{"compound": "cadmium mercury selenide (Cd4HgSe5)", "space_group": "I-4m2", "system": "+2% (100) biaxial strain", "method": "HSE06", "calculated smallest direct gap [eV]": 0.965}
{"compound": "β-Ge3N4", "space_group": "P63/m", "system": "-1.5% biaxial strain in the (0001) plane", "method": "HSE06", "calculated smallest direct gap [eV]": 3.541}
{"compound": "aluminum nitride (AlN)", "space_group": "P-6m2", "method": "HSE06", "calculated smallest direct gap [eV]": 2.710, "lab value": "AlN (F-43m): smallest direct gap 5.93 eV (film, spectroscopic ellipsometry)"}
{"compound": "lithium bismuth niobium oxide (Li2BiNbO6)", "space_group": "R-3", "system": "in the Li2TaNbO6 lattice", "method": "HSE06", "calculated smallest direct gap [eV]": 3.448}
{"compound": "Al2PAs", "space_group": "R3m", "system": "-2.4% biaxial strain in the (11-20) plane", "method": "GW (G0W0@PBE)", "calculated smallest direct gap [eV]": 2.749}
{"compound": "zinc-blende ZnS", "space_group": "F-43m", "system": "-3.6% biaxial strain in the (001) plane, other dimensions held", "method": "HSE06", "calculated smallest direct gap [eV]": 3.776, "lab value": "unstrained ZnS (zincblende, F-43m): band gap 3.68 eV (300 K)"}
{"compound": "AlBN2", "space_group": "Pmn21", "method": "r2SCAN+rVV10", "calculated smallest direct gap [eV]": 5.070}
{"compound": "potassium rubidium bismuth chloride (K2RbBiCl6)", "space_group": "Fm-3m", "method": "LAK", "calculated smallest direct gap [eV]": 4.608}
{"compound": "3C-SiC", "space_group": "F-43m", "system": "+2.4% uniaxial strain along [110]", "method": "PBE", "calculated smallest direct gap [eV]": 4.344, "lab value": "unstrained SiC (cubic, F-43m): smallest direct gap 6.0 eV (300 K)"}
{"compound": "auric oxide (Au2O3)", "space_group": "Fdd2", "method": "HSE03", "calculated smallest direct gap [eV]": 2.421}
{"compound": "lanthanum stannate pyrochlore", "system": "-4.5% (001) biaxial strain, out-of-plane dimension fixed", "method": "PBEsol", "calculated smallest direct gap [eV]": 3.425, "lab value": "unstrained La2Sn2O7 (pyrochlore, Fd-3m): band gap 4.3 eV"}
{"compound": "SSeZn2", "space_group": "R3m", "method": "optB88-vdW", "calculated smallest direct gap [eV]": 1.373}
{"compound": "GeSb2Se2Te2", "system": "ultrathin sheet, biaxial in-plane strain ε = +1.2%", "method": "HSE06@PBE", "calculated smallest direct gap [eV]": 1.006}
{"compound": "gallium yttrium nitride (Ga5YN6)", "space_group": "P3m1", "method": "r2SCAN0", "calculated smallest direct gap [eV]": 3.546}
{"compound": "stannite Cu2ZnGeS4", "space_group": "I-42m", "method": "PBEsol", "calculated smallest direct gap [eV]": 0.384, "lab value": "band gap 2.25 eV (stannite, 300 K, direct)"}
{"compound": "Al3As2Sb", "space_group": "P3m1", "system": "+1% biaxial strain in the (0001) plane", "method": "r2SCAN", "calculated smallest direct gap [eV]": 0.735}